Simulation summary

DFT (PBEsol) gives L12 ZnPt₃ an incompressibility of 247 GPa.
DFT (PBEsol) gives orthorhombic AlScZnO₄ (Imma, #74) (in the unit cell of ZnGaAlO₄) an incompressibility of 233 GPa.
DFT (r2SCAN) gives hexagonal MnB₂ (P6/mmm, #191) (remark: not the ground state; doubtful) an incompressibility of 157 GPa. When MnB2 (P6/mmm) is measured, the bulk modulus is 169.9 GPa (powder, X-ray diffraction in a diamond anvil cell).
EAM (force field) predicts that orthorhombic NiPtCo₂ (Pmmm, #47) has an incompressibility of 191 GPa.
PET-OMat-S (machine-learned potential) gives beta-HgS (F4̄3m, #216) (in the unit cell of CdS) an incompressibility of 58 GPa. When HgS (P3221) is measured, the bulk modulus is 19.4 GPa (powder, high-pressure X-ray diffraction to 20 GPa).
SevenNet-l3i5 (machine-learned potential) gives orthorhombic HgMg₂O₃ (Immm, #71) an incompressibility of 144 GPa.
DFT (r2SCAN) gives In2AlP2As (P3m1) an incompressibility of 71 GPa.
DFT (LDA) predicts that tetragonal NaKSe (P4/nmm, #129) has an incompressibility of 24 GPa.